IrCu (space group Pm3̄m)
functional: BLYP
remark: doubtful: it includes the strain energy of another functional's geometry
ΔE relative to P1̄: -82.79 meV/atom

W₂MoS₄Se₂ (space group P3m1), -1% [0001] uniaxial strain
functional: PBE+D3(BJ)
volume: 18 Å³ per atom

MoGeO4 (space group Cmmm)
functional: SevenNet-0 (machine-learned potential)
remark: doubtful: it relaxed to a cell whose proportions differ from the given one's by over 8%
Hill shear modulus: 62.82 GPa
E_VRH: 170.9 GPa
polycrystalline Poisson's ratio ν (Hill average): 0.360
vL (polycrystal): 6.989 km s⁻¹
transverse acoustic velocity vT in polycrystalline form: 3.267 km s⁻¹
elastic Debye temperature θD: 493.4 K

K2PdC2 (space group P-3m1), on the lattice of Rb2PdC2
functional: PBEsol
lowest optical phonon frequency at Γ (imaginary shown as negative): 45.25 cm^-1

W₃MoO₁₂ (space group Pmm2), (001)-plane biaxial strain: -2.4%, cell clamped out of plane
functional: PBE
remark: doubtful
electron effective mass m*: 0.25 m₀

AlBNP (space group P-6m2), +3% shear strain between [1-100] and [11-20]
functional: PBE+D3(BJ)
remark: without LO-TO splitting
top zone-centre optical mode: 1027 cm^-1

SnO, atomically thin sheet, uniaxial ΔL/L0 = +1.5% along the in-plane direction orthogonal to a shortest lattice vector
functional: PBE
electron affinity: 2.3 eV

K₂TaNbO₆ (space group Fm3̄m), at 7.5 GPa
functional: LDA
remark: without LO-TO splitting
top zone-centre optical mode: 980 cm^-1

YSc₂Ga₂N₅ (space group R3m)
functional: r2SCAN
formation energy from the elements: -1.3 eV per atom

zinc blende ZnSe (space group F4̄3m), under biaxial strain of -3% in the (001) plane
functional: Stillinger-Weber (force field)
energy relative to the unstrained structure: 12.27 meV/atom
direction-averaged in-plane stress σip (positive for tension): -3.081 GPa

InScMn₂O₆ (space group P3̄m1), magnetic ordering: ferromagnetic
functional: PBEsol
formation energy from the elements: -2.1 eV per atom

Sr₂BiTaO₆ (space group Amm2)
functional: PBEsol
remark: doubtful
electron effective mass m*: 1.60 m₀

HfZr₂NbO₈ (space group Pmm2)
functional: PBE
remark: doubtful
N(E) within ~0.4 eV of EF: 0.261 states/eV per atom

TiTaC₂ (space group Pmmn), uniaxially strained by +2.4% along [100], zero transverse strain
functional: MACE-MPA-0 (machine-learned potential)
lowest optical phonon frequency at Γ (imaginary shown as negative): 109.7 cm^-1

rutile MgF2 (space group P42/mnm)
functional: PW91
volume: 12 Å³ per atom
experiment: volume = 10.73 Å³/atom (diffraction)

Cs2SiCl2F4 (space group I4/mmm), +1% biaxial strain in the (110) plane
functional: rSCAN
theoretical direct band gap: 6.054 eV

TiSnSe4 (space group P3m1), +2.25% uniaxial strain along [0001]
functional: PBE+D3(BJ)
remark: without LO-TO splitting
top zone-centre optical mode: 271 cm^-1

Pt₂HgS₃ (space group P3̄m1)
functional: MACE-MPA-0 (machine-learned potential)
stiffness matrix element C44: 0.93 GPa
polycrystalline Poisson's ratio ν (Hill average): 0.416

C, atomically thin sheet, uniaxial ΔL/L0 = +0.5% along the in-plane direction orthogonal to a shortest lattice vector
functional: rSCAN
remark: doubtful: the k-mesh, or the interpolation on it, may be too coarse
energy relative to the unstrained structure: 0.106 meV/atom
uniaxial membrane stress (negative in compression): 1.311 N/m

ZnSn5O6 (space group P4mm)
functional: vdW-DF-C09
formation energy from the elements: -1.5 eV per atom

CdCuAl4O8 (space group F-43m)
functional: vdW-DF
magnetic moment per atom: 0.1 μB per atom

CsNC (space group Amm2)
functional: MACE-MPA-0 (machine-learned potential)
volume: 27 Å³ per atom

Al₆PAs₅ (space group P3m1)
functional: GFN1-xTB (tight binding)
lowest optical phonon frequency at Γ (imaginary shown as negative): 36.62 cm^-1

CdHgS₂ (space group P3m1)
functional: GW (G0W0 from PBE)
theoretical direct band gap: 0.624 eV

In₃Ga₄AlAs₈ (space group Pm)
functional: PET-OMat-S (machine-learned potential)
bulk modulus B: 55 GPa

3C-SiC (space group F-43m), at 4 GPa
functional: PBEsol+D3(BJ)
remark: without LO-TO splitting
top zone-centre optical mode: 820 cm^-1
experiment: SiC (3C (zinc blende), F-43m) at ambient pressure: highest zone-centre phonon = 797.5 cm⁻¹ (292 K, FTIR reflectance)

Hg₅STe₄ (space group I4/mmm)
functional: revTPSS
remark: doubtful: it includes the strain energy of another functional's geometry
formation energy from the elements: 0.0 eV per atom

AgCu₂Al₃ (space group P2/m), under +2.25% shear between [100] and [010]
functional: EAM (force field)
remark: doubtful: it relaxed to a cell whose proportions differ from the given one's by over 8%
energy relative to the unstrained structure: 1.064 meV/atom
σ_shear: 0.979 GPa

BaSrP₄O₁₂ (space group P2/m), under +1.5% shear between [100] and [010]
functional: PET-OMat-S (machine-learned potential)
energy relative to the unstrained structure: 0.920 meV/atom
σ_shear: 1.715 GPa

KBiTi₂O₆ (space group Amm2)
functional: MACE-MPA-0 (machine-learned potential)
volume: 13 Å³ per atom

B₆N₅Sb (space group R32)
functional: LDA
remark: doubtful
electron effective mass m*: 0.93 m₀

Hf₃Mo₃C₂N₄ (space group P3m1)
functional: optB86b-vdW
N(E) within ~0.4 eV of EF: 0.423 states/eV per atom